HSE06@PBE gives the (11-20) surface of CuPt-ordered GaAlAs2 [R3m] (12.0 Å film) an electron affinity of 3.94 eV. DFT-LDA predicts that a freestanding sheet of orthorhombic GeSe (2 layers thick) has an electron affinity of 3.83 eV. Experiment gives GeSe (Pnma) an electron affinity of 4.27 eV (ionisation energy less the band gap). revPBE+D3(BJ) predicts that the (100) surface of beta-Ga2O3 [C2/m] (6.0 Å film) has an electron affinity of 4.56 eV. In the lab, it shows an electron affinity of 4 eV (single crystal, (100) face, photoemission spectroscopy). DFT-LDA predicts that a freestanding sheet of alpha-SnSe (3 layers thick) has an electron affinity of 3.93 eV. Experimentally, SnSe (orthorhombic (GeS-type, Pnma)) has an electron affinity of 4.03 eV ((100) face, photoemission plus optical absorption). PBE0@PBE predicts that a (111) film of Mg2Ge (about 11 Å thick, with Be for the outermost Mg) has an electron affinity of 4.05 eV. PW91 predicts that the (11-20) surface of BiP [R3m] (film thickness 6.1 Å) has an electron affinity of 4.30 eV. PBE+D3(BJ) gives a (11-20) surface slab of LiInS2 (about 8 Å thick, orientation given in the ordered crystal's axes, with tellurium in place of the outermost sulfur) an electron affinity of 3.86 eV. GGA-PBEsol gives the (11-20) surface of MgZnO2 [P3m1] (8.2 Å film) an electron affinity of 3.65 eV. HSE06@PBE gives a freestanding sheet of Sn2SSe [Pmc21] (1-layer slab) an electron affinity of 3.07 eV. GGA-PBEsol gives the (110) surface of LuNbO4 [I41/amd] (film thickness 10.1 Å) an electron affinity of 3.72 eV. LAK gives the (110) surface of CaC2-I [I4/mmm] (film thickness 8.1 Å) an electron affinity of 3.13 eV. rev-vdW-DF2 gives the (11-20) surface of CdHgS2 [P3m1] (4.1 Å film) an electron affinity of 4.30 eV.